Computed values

GaW₂C (P6₃/mmc), at 3 GPa | DFT-PBEsol | D(E) averaged from about 0.2 eV below to about 0.2 eV above EF 0.522 states/eV per atom
rock-salt aluminum phosphide (Fm3̄m) | HISS (remark: doubtful) | D(E) averaged from about 0.4 eV below to about 0.4 eV above EF 0.194 states/eV per atom
SnAg₂MgSSe₃ (Cm) | PET-OMat-S (machine-learned potential) | formation energy -0.51 eV per atom
Al₂RuW (Amm2), using the WRuIr₂ cell parameters | rev-vdW-DF2 | D(E) averaged from about 0.2 eV below to about 0.2 eV above EF 0.750 states/eV per atom
GaRh₂BaAs (I4mm) | PBEsol+DMFT | maximum long-time d-shell magnetic moment in the paramagnetic phase 0.032 Bohr magnetons | largest unscreened (instantaneous) d-shell local moment 1.173 Bohr magnetons | quasiparticle mass renormalisation 1.068
RhTiZr₂ (P4/mmm) | DFT-r2SCAN | D(E) averaged from about 0.2 eV below to about 0.2 eV above EF 1.233 states/eV per atom | mean Fermi speed 2.635 10⁵ m/s | polarization-averaged intraband plasma energy 3.968 eV | basal-plane Drude plasma energy ħω_p 4.211 eV | Drude ħω_p (c-axis component) 3.430 eV | orientationally averaged ρλ figure of merit 9.610 10⁻¹⁶ Ω m²
GaBa₂Si (Amm2) | DFT-r2SCAN | mass density 4.581 g/cc | cell parameter along the b axis 4.975 Å | c lattice constant 12.69 Å
Al₃GaN₄ (R3̄m), under uniaxial strain of +1.5% in the [11̄00] direction | DFT-r2SCAN | computed energy gap 3.67 eV; vs expt.: Al0.75Ga0.25N (alloy, wurtzite, P63mc): band gap = 5.25 eV (film, 300 K, deep-UV photoluminescence)
PtY₂Te (R3m) | PET-OMat-S (machine-learned potential) | wavenumber of the lowest-lying optical phonon at the Brillouin zone centre (negative if imaginary) 82.67 cm-1
Zn₆Au₂CuNb₃ (Cmmm), under uniaxial strain of -2.4% in the [010] direction | vdW-DF2 | computed energy gap 0.00 eV
Li12SbAs3 (Pm-3m) | DFT-PBEsol | electron effective mass m* 0.36 m_e
ZnHg₃SeTe₃ (Pmm2) | GAM (remark: without LO-TO splitting) | highest phonon wavenumber at q = 0 (without LO–TO splitting) 143 cm-1
Li4MgN2 (R-3m) | DFT-HSE06 | computed energy gap 1.10 eV
AgFrF₅ (C2/m), biaxially strained by +1% in the (010) plane | DFT-r2SCAN | volume per atom 18.9 Å³/atom
SnGa₄Sb₂Te (I4̄2m), at 4 GPa | DFT-r2SCAN | volume per atom 27.4 Å³/atom
TaSrNO₂ (P4mm) | DFT-r2SCAN | volume per atom 13.5 Å³/atom
RbAuO2 (Cmcm) | DFT-PBEsol | mean high-frequency relative permittivity 3.467 | zero-frequency electronic refractive index (directional average) 1.862
Ga₂Sc₂InYN₆ (Cm) | RS-DDH | computed Eg^dir 2.767 eV
Cu₄S₃O (I4̄2m) | DFT-PBEsol | D(E) averaged from about 0.4 eV below to about 0.4 eV above EF 0.422 states/eV per atom | frequency of the highest optical mode at Γ in the computed cell 398.2 cm-1 | mixing energy relative to CuO and CuS in the P42/mmc structure 51.62 meV atom⁻¹
Ruddlesden-Popper ZrBa₂O₄ (I4/mmm), under uniaxial strain of -1% in the [100] direction | DFT-r2SCAN | energy relative to the unstrained structure 1.208 meV atom⁻¹ | uniaxial normal stress (compression negative) -2.095 GPa
MgPd2Zn3 (P6/mmm) | DFT-PBEsol | bulk elastic modulus 114 GPa
GaInS₂ (P3m1) | HSE06+D3(BJ) | volume per atom 23.0 Å³/atom
Ca₄AsTe₂Cl (I4/mmm) | DFT-HSE06 | computed energy gap 2.35 eV
CrS₂ (chromium disulfide) (P3̄m1) | DFT (LDA) | magnetization M 0.69 Bohr magnetons per atom
Zn₄MgSe₅ (I4̄m2), -4.5% (001) biaxial strain, out-of-plane dimension fixed | HISS | computed Eg^dir 3.428 eV
Ag₂ScYSr₂Se₆ (Cm) | DFT-PBEsol | wavenumber of the lowest-lying optical phonon at the Brillouin zone centre (negative if imaginary) 12.76 cm-1
Ru₂ZrHfAs₂ (P4̄m2) | DFT-r2SCAN (remark: without LO-TO splitting) | highest phonon wavenumber at q = 0 (without LO–TO splitting) 220 cm-1
GaLu₃N (Pm3̄m) | SevenNet-0 (machine-learned potential) (remark: without LO-TO splitting) | highest phonon wavenumber at q = 0 (without LO–TO splitting) 299 cm-1
AlGa₂PAs₂ (P3m1), +1.5% (0001) biaxial strain, out-of-plane dimension fixed | DFT-PBEsol | energy relative to the unstrained structure 5.373 meV atom⁻¹ | avg. in-plane stress (+ = tension) 2.662 GPa
Li₃FrS₂ (P3̄m1), biaxially strained by +1% in the (101̄0) plane | DFT-PBEsol | energy relative to the unstrained structure 0.237 meV atom⁻¹ | avg. in-plane stress (+ = tension) 0.112 GPa
Al₂La₆O (Fm3̄m) | DFT-PBEsol | Poisson's ratio (Voigt–Reuss–Hill average) 0.233 | longitudinal sound velocity vl (polycrystalline) 3.560 km/s | transverse acoustic velocity vT in polycrystalline form 2.102 km/s | Debye temperature derived from elastic moduli 230.8 K
NiAs-type titanium monosulfide | TPSS | computed energy gap 0.00 eV